{"formula": "Sb2S3", "sg": "P2_1/m, No. 11", "measured": "Sb2S3 (Pnma): volume = 24.37 Å³/atom (diffraction)", "xc": "LDA", "atomic volume [Å^3/atom]": 23.6}
{"formula": "Hg3Zn3Se4Te2", "sg": "P3m1, No. 156", "case": "-4.5% [0001] uniaxial strain, lateral dimensions fixed", "xc": "GGA-PBEsol", "E_strained − E_unstrained [meV/atom]": 16.97, "uniaxial stress σ (positive in tension) [GPa]": -4.343}